ThCrTe3 in Pnma; r2SCAN; ΔHf -1.02 eV/atom
Mo2Te3S in Cm, no spin; r2SCAN+D4; density 6.80 g cm⁻³; D(EF) 0.213 per eV per atom
ZrBaF6 in Cmme; r2SCAN+rVV10; average volume per atom 14.6 Å3/atom; vs experiment: volume = 15.02 Å³/atom (293 K, diffraction)
PdCdTe in P4/nmm; the learned potential PET-MAD, at its own relaxed structure and not DFT's; volume V after geometry optimisation with a machine-learned force field 22.14 Å3/atom; ML-potential energy of formation for structures optimised with the same potential -0.333 eV/atom; machine-learned force field energy above the hull of competing phases at MLFF-optimised geometries 161 meV per atom